First-principles data

r2SCAN+rVV10 gives the potassium beryllium arsenide KBeAs [P4/nmm] a formation energy per atom of -0.48 eV atom⁻¹. r2SCAN predicts that intermetallic Ni2HfGa [Fm-3m] has a formation energy per atom of -0.55 eV atom⁻¹. r2SCAN predicts that AcIr4B4 [P-1] has a formation energy per atom of -0.61 eV atom⁻¹. Measurements on VO2 (P42/mnm) find a formation enthalpy of -713 kJ/mol (tetragonal). r2SCAN predicts that VO2(R) has a formation energy per atom of -2.62 eV atom⁻¹. r2SCAN predicts that RuSb2Te [P-1] has a formation energy per atom of -0.31 eV atom⁻¹. r2SCAN gives the rubidium lithium oxide RbLiO [Pnma] a formation energy per atom of -1.52 eV atom⁻¹. r2SCAN gives intermetallic LiYPtSn [F-43m] a formation energy per atom of -0.99 eV atom⁻¹. r2SCAN predicts that Ca2AuSi [Amm2] has a formation energy per atom of -0.65 eV atom⁻¹. r2SCAN gives intermetallic Ca3Y3Pd7 [R3] a formation energy per atom of -0.77 eV atom⁻¹. r2SCAN predicts that intermetallic Ti2IrCuSn2 [I-42d] has a formation energy per atom of -0.54 eV atom⁻¹. r2SCAN gives intermetallic Y3CuAg2In3 [P-62m] a formation energy per atom of -0.52 eV atom⁻¹. In experiments on SrCl2 (Fm-3m), the formation enthalpy is -2.86 eV/atom (standard enthalpy, from Born-Haber cycle data). r2SCAN+rVV10 gives SrCl2 [P4/nmm] a formation energy per atom of -2.86 eV atom⁻¹. r2SCAN predicts that fergusonite YNbO4 [C2/c] has a formation energy per atom of -3.46 eV atom⁻¹. r2SCAN+rVV10 gives PbVO3Cl [C2/m] a formation energy per atom of -2.08 eV atom⁻¹. r2SCAN predicts that the lanthanum nickel silicide La2Ni2Si [I4/mmm] has a formation energy per atom of -0.21 eV atom⁻¹. r2SCAN+rVV10 predicts that SrY2IrPt [Pmmn] has a formation energy per atom of -0.81 eV atom⁻¹. r2SCAN predicts that n = 2 Ruddlesden–Popper Sr3Ti2O7 has a formation energy per atom of -3.40 eV atom⁻¹. r2SCAN+rVV10 predicts that RbI7 [Pc] has a formation energy per atom of -0.42 eV atom⁻¹. r2SCAN predicts that the erbium cobalt germanide ErCoGe2 [Cmcm] has a formation energy per atom of -0.59 eV atom⁻¹. r2SCAN gives Cu2ScGeS4 [Cm] a formation energy per atom of -0.87 eV atom⁻¹. r2SCAN gives Ti5Si2C4 [P-3m1] (no spin) a formation energy per atom of -0.74 eV atom⁻¹. PBE gives intermetallic Ba2Ir [Cmcm] a formation energy per atom of -0.12 eV atom⁻¹. r2SCAN predicts that the calcium cobalt silicide CaCoSi [P4/nmm] has a formation energy per atom of -0.48 eV atom⁻¹. r2SCAN+D4 predicts that Zn2SbI [I-42d] has a formation energy per atom of -0.26 eV atom⁻¹. r2SCAN predicts that intermetallic LuCuGa3 [I-4m2] has a formation energy per atom of -0.44 eV atom⁻¹. r2SCAN+rVV10 predicts that the lanthanum nickel iodide La3Ni4I [P-6m2] has a formation energy per atom of -0.57 eV atom⁻¹. r2SCAN gives the sodium lutetium gold sulfide Na7Lu8AuS16 [P2] a formation energy per atom of -2.01 eV atom⁻¹. PBEsol gives Ag3ICl2 [Cmcm] a formation energy per atom of -0.34 eV atom⁻¹. r2SCAN predicts that Rb3MoO4(OH) [Cc] has a formation energy per atom of -2.00 eV atom⁻¹. rev-vdW-DF2 predicts that Sc2BBr2 [R-3m] has a formation energy per atom of -1.13 eV atom⁻¹. r2SCAN+D4 gives CuKrAt [P4/nmm] a formation energy per atom of -0.01 eV atom⁻¹. In the lab, Cs2NaLaCl6 (Fm-3m) shows a formation enthalpy of -2391 kJ/mol (ideal cryolite (elpasolite), cubic, single crystal, 298 K, solution calorimetry with thermochemical cycle). r2SCAN+rVV10 gives elpasolite Cs2NaLaCl6 a formation energy per atom of -2.53 eV atom⁻¹.